| compound | symmetry | system | theory | remark | result | experimental value |
|---|---|---|---|---|---|---|
| GeSnS2Se2 | Cm | at the lattice parameters of TiSnS2Se2 | HSE06+D3(BJ) | - | calculated band gap 1.03 eV | - |
| Ru3Ir4Co | Amm2 | +3% uniaxial strain along [100] | MACE-MPA-0 (machine-learned potential) | - | average volume per atom 14.1 A^3/atom | - |
| CaCu3PdZn2 | Fmm2 | +1.6% biaxial strain in the (001) plane | DFT-r2SCAN | - | average volume per atom 15.4 A^3/atom | - |
| Lu2NO | R-3m | - | DFT-PBEsol | - | formation energy from the elements -2.50 eV/atom | - |
| VZrS4 | I-4 | - | DFT-HSE06 | - | magnetic moment 0.17 μ_B/atom | - |
| Pt5Cu2Al7 | Cmmm | - | PET-OMat-S (machine-learned potential) | without LO-TO splitting | highest phonon wavenumber at q = 0 (without LO–TO splitting) 319 cm⁻¹ | - |
| SrAg2AuGa4 | I4/mmm | uniaxial [001] strain of +1.2% | PET-OMat-S (machine-learned potential) | doubtful: it relaxed to a cell whose proportions differ from the given one's by over 8% | strain energy E_s 0.392 meV atom⁻¹; σ_uniaxial (tensile > 0) 0.480 GPa | - |
| HfO2 (hafnium oxide) | Pbcn | uniaxial [001] strain of -1.5% | DFT-r2SCAN | - | effective mass of electrons 1.01 m₀ | - |
| CO2 (carbon dioxide) | P4_2/mnm | P = 3 GPa | HSE06+D3 | without LO-TO splitting | highest phonon wavenumber at q = 0 (without LO–TO splitting) 2440 cm⁻¹ | CO2 (alpha-CO2 (cubic), Pa-3): highest zone-centre phonon 2344 cm⁻¹ (film, 65 K, infrared transmission spectroscopy) |
| ScTi3Si2 | Fmm2 | - | DFT-r2SCAN | - | average volume per atom 16.5 A^3/atom | - |
| Sn3STe2 | C2/m | at the lattice parameters of Ge3STe2 | optB88-vdW | - | calculated band gap 0.00 eV | - |
| Ge4SSeTe2 | P-4m2 | - | DFT (LDA) | - | mean density of states in a window of roughly ±0.2 eV centred on E_F 0.330 states/eV per atom | - |
| Al2Ga3N3As2 | C2 | +1.5% isotropic strain within the (001) plane | DFT-r2SCAN | - | effective mass of electrons 0.14 m₀ | - |
| cubic perovskite strontium stannate | - | +3% isotropic strain within the (111) plane | GLLB-SC | doubtful | hole effective mass (harmonic mean over directions) 1.337 m₀ | - |
| ordered Hf0.5Zr0.5Ag4 | C2/m | - | DFT-PBEsol | - | volumetric mass density 10.78 g/cc; mean NN distance 2.856 Å; lattice parameter a 5.070 Å; b 14.47 Å; cell length c 5.071 Å; angle β between the conventional lattice vectors a and c 110.2 deg | - |
| Au3TaSe4 | Imm2 | - | DFT (LDA) | - | calculated band gap 0.00 eV | - |
| MgCd2Zn2O5 | P1 | -3% isotropic strain within the (001) plane | DFT-PBEsol | doubtful: it relaxed to a cell whose proportions differ from the given one's by over 8% | average volume per atom 13.2 A^3/atom | - |
| Sc2Al3InN6 | P1 | - | PET-OMAD-S (machine-learned potential) | - | formation energy from the elements -1.26 eV/atom | - |
| hexagonal lithium peroxide | - | -1.5% isotropic strain within the (10-10) plane | GW (G0W0@HSE06) | - | calculated band gap 6.83 eV | unstrained LiO (P63/mmc): optical gap 3.0 eV (powder, 295 K, UV/Vis diffuse reflectance) |
| SrSnZnSb2 | Cmc2_1 | - | DFT-HSE06 | - | mean density of states in a window of roughly ±0.2 eV centred on E_F 0.077 states/eV per atom | - |
| Ti2Ir | Fd-3m | +2.4% biaxial strain in the (111) plane, other dimensions held | DFT-PBEsol | - | calculated band gap 0.00 eV | - |
| InSbTe2 | P4/mmm | - | GAM | - | calculated band gap 0.00 eV | - |
| BaCuO2 (barium cuprate) | P4/nmm | - | BEEF-vdW | doubtful | formation energy from the elements -1.64 eV/atom | - |
| C15 erbium dialuminide | - | +0.8% isotropic strain within the (001) plane | SevenNet-0 (machine-learned potential) | - | strain energy E_s 0.945 meV atom⁻¹; mean biaxial stress (tension positive) 0.944 GPa | - |
| LiCd2AlSe4 | I-4 | - | rSCAN | - | average volume per atom 25.6 A^3/atom | - |
| MgMn2Sn2O5 | Cm | - | DFT (LDA) | not the ground state | largest single-site spin moment (m_max) 4.592 Bohr magnetons | - |
| Mo4S2Se5Te | P3m1 | - | rev-vdW-DF2 | - | lattice parameter a 3.295 Å; cell length c 25.97 Å; volumetric mass density 6.599 g/cc; mean NN distance 2.526 Å | - |
| LiCr11O17 | R3m | - | DFT-r2SCAN | - | magnetic moment 1.14 μ_B/atom | - |
| Pb3Mg2Se2Te3 | R3m | - | PET-OMat-S (machine-learned potential) | - | bulk elastic modulus 44 GPa | - |
| HfZr2TiN4 | Pmm2 | - | DFT-r2SCAN | - | average volume per atom 11.4 A^3/atom | - |
| Ru2CoSi | F-43m | at the lattice parameters of Fe2CoSi | optB88-vdW | - | magnetic moment 0.40 μ_B/atom | - |
| Ti4CoNi3 | P-1 | P-1 order with 50% unlike pairs | DFT (LDA) | doubtful: it includes the strain energy of another functional's geometry | formation energy from the elements -0.42 eV/atom | - |